crystal & space group & system & method & remark & result & measured \\
\hline
orthorhombic CaZn$_3$O$_4$ & Amm2, No. 38 & +1% equibiaxial strain in (010) & PBEsol & - & volume 13.7 Å³ per atom & - \\
tetragonal MnFeNi$_6$ & P4/mmm, No. 123 & - & MEAM (force field) & - & volume 11.3 Å³ per atom & - \\
trigonal B$_2$AsSb & P3m1, No. 156 & -0.8% equibiaxial strain in (0001) & PBEsol & - & volume 15.5 Å³ per atom & - \\
trigonal Ga$_3$AlIn$_2$N$_6$ & P31m, No. 157 & - & PBEsol & without LO-TO splitting & highest zone-center phonon frequency 722 cm⁻¹ & - \\
orthorhombic titanium aluminide (TiAl) & Pmm2, No. 25 & - & PBE & - & formation energy -0.23 eV per atom & TiAl (P4/mmm): formation enthalpy = -74.5 kJ/mol \\
monoclinic TaMo$_3$S$_5$Se$_3$ & Pm, No. 6 & uniaxial [001] strain of +0.75% & PBE+D3(BJ) & - & lattice constant a 5.603 Å; lattice constant b 3.235 Å; lattice constant c 12.34 Å; density 6.430 g/cm³; mean distance to the nearest neighbour 2.442 Å; shortest distance from S to its first shell of neighbours 2.406 Å & - \\
ScInN2 & P-6m2 & - & PBEsol & - & calculated smallest direct gap 0.612 eV & - \\
TiGeSi & Fdd2 & - & r²SCAN+SOC & doubtful: it includes the strain energy of another functional's geometry & formation energy -0.43 eV per atom & - \\
tetragonal NaMnP & P4/nmm, No. 129 & - & PBE & - & calculated band gap 0.00 eV & - \\
Al4P3As & Amm2 & - & LDA & - & volume 20.7 Å³ per atom & - \\
monoclinic MnReS$_4$ & P2/m, No. 10 & - & PBEsol & - & formation energy -0.56 eV per atom & - \\
orthorhombic Fe$_2$Sn & Cmmm, No. 65 & - & r²SCAN & doubtful: it includes the strain energy of another functional's geometry & formation energy 0.47 eV per atom & - \\
trigonal HfSn$_3$S$_2$Se$_6$ & P3m1, No. 156 & - & PBE+D3(BJ) & - & lattice constant a 3.770 Å; lattice constant c 23.97 Å; density 6.036 g/cm³; mean distance to the nearest neighbour 2.668 Å; shortest distance from Sn to its first shell of neighbours 2.616 Å; longest distance from Sn to its first shell of neighbours 2.712 Å & - \\
cubic TaMo$_3$C$_4$ & Pm-3m, No. 221 & cell parameters taken from TaV$_3$C$_4$ & AM05 & - & calculated band gap 0.00 eV & - \\
orthorhombic MnFe$_2$Pd$_3$Ni$_6$ & Pmm2, No. 25 & +2.4% (001) biaxial strain, out-of-plane dimension fixed & PET-OMat-S (machine-learned potential) & - & energy relative to the unstrained cell 15.72 meV/atom; mean in-plane stress, positive in tension 7.875 GPa & - \\
rhombohedral La$_2$Ag$_4$CdGa & R-3m, No. 166 & - & LDA & - & density of states within about 0.2 eV of the Fermi level 0.541 states/eV per atom & - \\
rhombohedral antimony(III) telluride (Sb$_2$Te$_3$) & R-3m, No. 166 & - & PBE+D3(BJ) & - & volume 31.4 Å³ per atom & volume = 31.24 Å³/atom (diffraction) \\
Ga$_3$As$_3$H$_2$ & - & two-dimensional structure, cell parameters taken from Ga$_3$P$_3$H$_2$ & PBE & - & calculated smallest direct gap 1.302 eV & - \\
ZrHfSiGe & Pmm2 & - & optB86b-vdW & doubtful: it includes the strain energy of another functional's geometry & formation energy -0.55 eV per atom & - \\
rhombohedral ordered Hf$_{0.75}$Ti$_{0.25}$W$_2$ & R3m, No. 160 & uniaxial [0001] strain of -0.8% & PET-OMat-S (machine-learned potential) & - & energy relative to the unstrained cell 0.973 meV/atom; uniaxial stress, positive in tension -2.135 GPa & - \\
L11 CuPt & R-3m, No. 166 & - & PBEsol & - & density of states within about 0.2 eV of the Fermi level 0.418 states/eV per atom; mean Fermi velocity 7.453 10⁵ m/s & - \\
tetragonal Ba$_2$MnReSb$_4$ & I-4m2, No. 119 & uniaxial [110] strain of +0.75% & PBE & - & mean transverse strain -0.182 % & - \\
orthorhombic Hf$_2$CoNi$_2$Si$_4$ & Imm2, No. 44 & - & MS2 & - & volume 15.2 Å³ per atom & - \\
KInSe2 & I-42d & +2% biaxial strain in the (001) plane & PBE & - & hole mass (harmonic mean over directions) 0.612 m_e; energy relative to the unstrained cell 2.889 meV/atom; mean in-plane stress, positive in tension 0.687 GPa & - \\
2H-cuprous aluminate & P6$_3$/mmc, No. 194 & +2.4% equibiaxial strain in (0001) & r²SCAN & - & lowest optical phonon at the zone centre (negative if imaginary) 75.48 cm⁻¹; mean electronic relative permittivity 5.109 & unstrained CuAlO2 (R-3m): electronic permittivity = 3.6 (single crystal, along c, refractive index from interference fringes) \\
cobalt aluminum oxide spinel & - & +2.4% equibiaxial strain in (001) & HSE06 & - & calculated smallest direct gap 5.171 eV; largest spin moment on one atom 2.511 μB & CoAl2O4 (Fd-3m): band gap = 3.9 eV (powder, nanostructure, diffuse reflectance); unstrained CoAl2O4 (spinel, Fd-3m): ordered moment = 2.4 μB (powder, for Co, 1.6 K, zero-field 59Co NMR with measured hyperfine coupling) \\
Sc3InN4 & C2/m & -0.5% biaxial strain in the (001) plane & LDA & - & hole mass (harmonic mean over directions) 0.564 m_e & - \\
tetragonal ordered Zr$_{0.75}$Hf$_{0.25}$O$_2$ & P-4m2, No. 115 & - & PBE & doubtful & hole mass (harmonic mean over directions) 1.623 m_e & - \\
Ruddlesden–Popper Sr3V2O7 & I4/mmm & -2% uniaxial strain along [001] & PBEsol & - & mean transverse strain 0.530 % & - \\
monoclinic InGa$_3$Al$_2$P$_6$ & Cm, No. 8 & +1.6% equibiaxial strain in (100) & GFN1-xTB (tight binding) & - & volume 23.1 Å³ per atom & - \\
rhombohedral ordered AlSe$_{0.5}$S$_{0.5}$ & R3m, No. 160 & - & PET-MAD-S 1.6+D3(BJ) (machine-learned potential) & - & shear modulus (Hill average) 23.40 GPa; Young's modulus (Hill average) 58.88 GPa; elastic constant C11 109.7 GPa; elastic constant C12 30.19 GPa; elastic constant C13 11.63 GPa; elastic constant C33 60.36 GPa & - \\
hexagonal ordered Pd$_2$Si$_{0.5}$Ge$_{0.5}$ & P-6m2, No. 187 & cell parameters taken from Co$_4$SiGe & PBEsol & - & density of states within about 0.2 eV of the Fermi level 0.311 states/eV per atom & - \\